Simulation summary

HSE06 predicts that GaNbO4 in I-4 (+1% uniaxial strain along [110]) has a volume of 25 Å³ per atom. In experiments on unstrained GaNbO4 (C2), the volume is 12.59 Å³/atom (diffraction).